Simulation summary

[r2SCAN+rVV10] ZnBeSe2 in Pna21, #33: calculated band gap = 3.18 eV
[PBEsol] indium(III) phosphate (InPO4) in I41/amd, #141: calculated band gap = 3.12 eV; vs measured: InPO4 (orthorhombic, Cmcm): band gap = 4.5 eV
[HSE06] CsAu(IO3)4 in P-1, #2: calculated band gap = 3.16 eV; vs measured: CsAu(IO3)4 (C2): band gap = 2.6 eV
[HSE06] Cs2PdCl4 in I4/mmm: calculated band gap = 3.39 eV
[PBE] NaAlSi in P4/nmm, #129: calculated band gap = 0.00 eV; vs measured: band gap = 0 eV (a metal, no gap)
[evGW0] ZrIrSb in F-43m: calculated band gap = 1.91 eV; vs measured: optical gap = 1.9 eV (diffuse reflectance)
[HSE06] Be2SiS4 in I-4, #82: calculated band gap = 3.54 eV
[r²SCAN] Li10MgCd2H16 in R-3m, #166: calculated band gap = 3.68 eV
[HSE06+D3] PbCuOBr in P4/nmm: calculated band gap = 1.95 eV
[r²SCAN] PdInSn in F-43m: calculated band gap = 0.00 eV
[evGW0] Cs2CaCl4 in I4/mmm, #139: calculated band gap = 8.59 eV
[r2SCAN+rVV10] PbCu2SiS4 in Ama2, #40: calculated band gap = 1.37 eV; vs measured: PbCu2SiS4 (α, trigonal): band gap = 1.69 eV
[HSE06] RbNa3Th2P4 in P-3m1, #164: calculated band gap = 1.59 eV
[HSE06] Cs3Cd2Cl7 in I4/mmm, #139: calculated band gap = 3.82 eV; vs measured: Cs3Cd2Cl7 (Ruddlesden-Popper n=2, I4/mmm): optical gap = 4.7 eV (nanostructure, diffuse reflectance UV-vis)
[PBE0] CsCaZrF7 in Cmcm, #63: calculated band gap = 9.23 eV
[HSE06] BaCa4Te5 in I4/m, #87: calculated band gap = 2.27 eV
[HSE06] Rb2PtH6 in P-3m1, #164: calculated band gap = 4.73 eV
[HSE06] Ba11Te3Se6F4 in R-3m, #166: calculated band gap = 2.14 eV
[HSE06] PdAu2TiO6 in C2/m, #12: calculated band gap = 1.83 eV
[DD-r2SCANH] KCaP in P4/nmm, #129: calculated band gap = 3.19 eV
[HSE06] SnGeO4 in P21/c, #14: calculated band gap = 3.13 eV
[r²SCAN] Li2Ta3WO12 in Cmm2: calculated band gap = 0.00 eV
[HSE06] CsBa2Br3Cl2 in P21/c, #14: calculated band gap = 5.91 eV
[HSE06] AgBiCr2O8 in I-4, #82: calculated band gap = 2.50 eV